Calculated properties

GGA-PBE gives VP2O7 in P21 (-1.2% biaxial strain parallel to (100)) a net magnetic moment of 0.10 μB/atom.

HSE06@PBE gives PbZnO2 in P4mm (under uniaxial strain of +1.2% in the [110] direction) a computed smallest direct gap of 3.038 eV.

GGA-PBEsol predicts that Ta2CS in Amm2 (+1.6% biaxial strain parallel to (001)) (remark: doubtful: the average over energy may be far from the value at the Fermi level itself, and can even change the other way) has a density of states within about 0.4 eV of the Fermi level of 0.324 states/eV per atom.

GGA-PBEsol predicts that HgMg4S5 in R3m has an elastic constant C13 of 42.02 GPa, an elastic constant C33 of 87.26 GPa, an elastic constant C44 of 15.76 GPa, a Poisson's ratio (Hill average) of 0.365, a longitudinal speed of sound in a polycrystal of 4.979 km/s and a transverse speed of sound in a polycrystal of 2.295 km/s.

LDA gives YTaSe4 in P-6m2 (with the lattice vectors of InTaSe4) a density of states within about 0.2 eV of the Fermi level of 1.035 states/eV per atom.

rev-vdW-DF2 gives Li2Nb4O11 in C2/m (at 9 GPa) (remark: doubtful) a mean electron effective mass of 1.10 m_e.

revTPSS gives RuNi3Si8 in C2/m (P = 4.5 GPa) a density of states within about 0.4 eV of the Fermi level of 0.202 states/eV per atom.

PET-OMat-S (machine-learned potential) predicts that Mn3InN in Pm-3m has a formation energy of -0.20 eV/atom.

PET-OMat-S (machine-learned potential) gives Mn3CoNi2P3 in Amm2 a volume of 11.3 Å³/atom.

MACE-MPA-0 (machine-learned potential) predicts that Pd4GeSi in P-6 has a bulk modulus of 162 GPa.

PBE+D3(BJ) gives In4Se3S in P3m1 (+1.5% biaxial strain in the (0001) plane) an energy relative to the unstrained cell of 2.576 meV/atom and a mean in-plane stress, positive in tension of 1.120 GPa.

rev-vdW-DF2 predicts that h-boron nitride in P63/mmc (+0.75% biaxial strain parallel to (0001)) has a lattice constant a of 2.529 Å, a lattice constant c of 6.556 Å, a density of 2.270 g/cm³, a mean distance to the nearest neighbour of 1.460 Å, a shortest distance from N to its first shell of neighbours of 1.460 Å and a longest distance from N to its first shell of neighbours of 1.460 Å. When unstrained BN (P63/mmc) is measured, a = 2.504, c = 6.66 Å. When unstrained BN (hexagonal, P63/mmc) is measured, the density is 2.27 g/cm³ (theoretical density).

GGA-PBE predicts that TaNb5N6 in P-6m2 (P = 10 GPa) has a change in volume of -2.891 %.

PBE+D3(BJ) gives ZrPtS2Se2 in Pm a lowest optical phonon at the zone centre (negative if imaginary) of 89.91 cm⁻¹.

HSE06@PBE predicts that cubic perovskite cesium triiodogermanate (remark: doubtful: differences from other cells or methods may come from unequal k-meshes, smearings or other settings) has a computed band gap of 1.09 eV. When CsGeI3 (phase not stated) is measured, the band gap is 1.63 eV (direct).

GFN1-xTB (tight binding) predicts that SiSn in Imm2 (under uniaxial strain of +1% in the [100] direction) has an energy relative to the unstrained cell of 0.626 meV/atom and a uniaxial stress, positive in tension of 0.736 GPa.